| formula | symmetry | system | method | remark | cell volume per atom [A^3/atom] | lab value |
|---|---|---|---|---|---|---|
| rhombohedral Hf2Nb2WC5 | #160 | - | r2SCAN | - | 11.5 | - |
| trigonal Zr5TaSiC3 | #156 | - | LDA | - | 15.7 | - |
| NaCu2InTiSe4 | P-42m | - | PET-OMat-S (machine-learned potential) | - | 27.2 | - |
| tetragonal ZnGa3 | #123 | under uniaxial strain of +1% in the [110] direction | r2SCAN | - | 17.0 | - |
| tetragonal AgAlGeO4 | #82 | - | PBEsol | - | 14.2 | - |
| rhombohedral In3Al4P4As3 | #160 | pressure: 4.5 GPa | HSE06 | - | 22.4 | - |
| ScNiC2 | P4/nmm | - | HSE06 | - | 10.1 | - |
| hexagonal barium ruthenium trioxide | #186 | ε_biax = -1.5% in the (10-10) plane | PBEsol | - | 13.9 | unstrained BaRuO3 (R-3m): volume = 13.78 Å³/atom (diffraction) |
| tetragonal CrFePt6 | #123 | ε_biax = -0.8% in the (110) plane | PBEsol | - | 14.3 | - |
| Mn2NiGe | P4/mmm | - | LDA | - | 11.2 | - |
| BaTiSe3 | P4mm | - | HSE06 | - | 25.8 | - |
| trigonal MgAl2TiO6 | #164 | - | SevenNet-0 (machine-learned potential) | - | 11.5 | - |
| tetragonal CsRbSnI6 | #129 | - | PBEsol | - | 42.3 | - |
| orthorhombic Ag2Cu4Pt | #44 | under uniaxial strain of +2.4% in the [100] direction | EAM (force field) | doubtful: it relaxed to a cell whose proportions differ from the given one's by over 8% | 14.0 | - |
| rhombohedral SbN9 | #148 | pressure: 2 GPa | r2SCAN+D3(BJ) | - | 13.0 | - |
| trigonal La2Y3LuO9 | #156 | ε_biax = +0.8% in the (10-10) plane | SevenNet-l3i5 (machine-learned potential) | - | 14.7 | - |
| GaB2NAs2 | P3m1 | - | PBEsol | - | 13.0 | - |
| PuIr3B2 | P6/mmm | +0.8% biaxial strain in the (0001) plane | r2SCAN | - | 13.6 | - |
| monoclinic Ag7Pb3 | #12 | pressure: 5 GPa | PBEsol | - | 18.9 | - |
| orthorhombic lead tetroxide | #55 | pressure: 3 GPa | HSE06 | - | 16.2 | Pb3O4 (P42/mbc) at ambient pressure: volume = 18.20 Å³/atom (293 K, diffraction) |
| tetragonal Ta3Ir4Ti | #123 | - | SOGGA | - | 15.3 | - |
| monoclinic yttrium(III) oxide | - | ε_biax = +4.5% in the (010) plane | r2SCAN | - | 14.6 | unstrained Y2O3 (Ia-3): volume = 15.07 Å³/atom (298 K, diffraction) |
| trigonal LiHf2N3 | #164 | - | r2SCAN | - | 11.4 | - |
| tetragonal Hf3Mn3Ru4Ir2 | #123 | - | r2SCAN+rVV10 | - | 15.3 | - |
| orthorhombic MoPtGa | #65 | under uniaxial strain of +1% in the [100] direction | r2SCAN | - | 15.3 | - |
| rhombohedral Al2SeS | #160 | - | PET-OMat-S+D3(BJ) (machine-learned potential) | - | 22.9 | - |
| trigonal Hf2NbTe6 | #162 | ordered P-31m structure with 33% unlike-atom pairs | rev-vdW-DF2 | - | 28.4 | - |
| rhombohedral Ge4STe3 | #160 | ε_biax = +0.5% in the (0001) plane | r2SCAN | - | 26.6 | - |
| B2 RhAl | Pm-3m | +1.5% biaxial strain in the (001) plane | PBEsol | - | 13.5 | - |
| Ag2ZnCl4 | Aem2 | - | PET-MAD-S 1.6 (machine-learned potential) | - | 25.8 | - |
| tetragonal BaSrPt | #129 | - | r2SCAN | - | 34.7 | - |
| rhombohedral Mo3Te4 | #148 | ε_biax = -0.8% in the (11-20) plane | r2SCAN0 | - | 25.7 | unstrained Mo3Te4 (R-3): volume = 24.94 Å³/atom (293 K, diffraction) |